Compound; Space group; Case; Method; Heat of formation [eV/atom]; measured
Ruddlesden-Popper SrGd2Al2O7; -; -; DFT-r2SCAN; -3.51; -
MoSI; P-1; -; DFT-r2SCAN; -0.59; -
AgNiO2; C2/m; -; r2SCAN+U; -0.76; -
Na3CuF4; C2; -; r2SCAN+rVV10; -2.52; -
CuFeO2; I-42d, no. 122; -; DFT-r2SCAN; -1.15; CuFeO2 (hexagonal): formation enthalpy -513 kJ/mol (298 K)
KAgBr3; C2/m; -; r2SCAN+rVV10; -1.00; -
InAl2AsP2; Cmc21, no. 36; -; HSEsol; -0.56; -
BaMg(CO3)2; R-3, no. 148; -; DFT-r2SCAN; -2.33; BaMg(CO3)2 (R-3c): formation enthalpy -2351 kJ/mol (298.15 K, temperature dependence of the solubility product)
Ca3(PO4)2; R-3m; -; DFT-r2SCAN; -3.12; Ca3(PO4)2 (phase not stated): formation enthalpy -4120.8 kJ/mol (single crystal, 298 K)
URuGe; Pnma, no. 62; spin polarization neglected; DFT-r2SCAN; -0.41; -
NaLi2AlH6; P21; -; DFT-r2SCAN; -0.30; -
Zr2MnIrSi2; Pmc21, no. 26; -; DFT-r2SCAN; -1.00; -
Cs2TlAgF6; R-3m, no. 166; -; DFT-r2SCAN; -2.28; -
Mo4SiP3; P-6m2, no. 187; -; DFT-r2SCAN; -0.61; -
Fe2Ni2SiP; P21/m, no. 11; -; DFT-r2SCAN; -0.28; -
NaCo2ScO6; Pmc21, no. 26; -; DFT-r2SCAN; -1.83; -